Computed values

| Formula | Space group | System | Method | Remark | Computed lowest direct bandgap [eV] | expt. |
|---|---|---|---|---|---|---|
| ordered In0.75Ga0.25P | Cm | - | HSE06@PBE | - | 1.312 | In0.75Ga0.25P (P63mc): band gap = 1.6 eV (nanostructure, 10 K, photoluminescence assigned to band-to-band emission) |
| brownmillerite Sr2In2O5 | - | - | DFT-r2SCAN | - | 1.465 | - |
| Rb4GaVF12 | P-3m1 | - | DFT-PBEsol | doubtful | 1.239 | - |
| SbGaS3 | R3c | pressurized to 0.5 GPa | DFT-PBEsol | - | 0.825 | - |
| Ge3Si | P63mc | - | DFT-r2SCAN | - | 0.519 | - |
| GeTiO3 | Pm-3m | - | GW (G0W0 from PBEsol) | - | 3.386 | - |
| ordered Sn0.25Si0.75O2 | C2 | - | DFT-HSE06 | - | 5.270 | - |
| BeCd4Zn3O8 | Pm | - | r2SCAN+D4 | - | 0.613 | - |